Benchmark for Tm2MoO6 (C2/c)

Volume. In the lab it is 12.45 Å³/atom (diffraction). Calculations give 12.17 Å³/atom with DFT-r2SCAN and 12.22 Å³/atom with DFT-HSE06.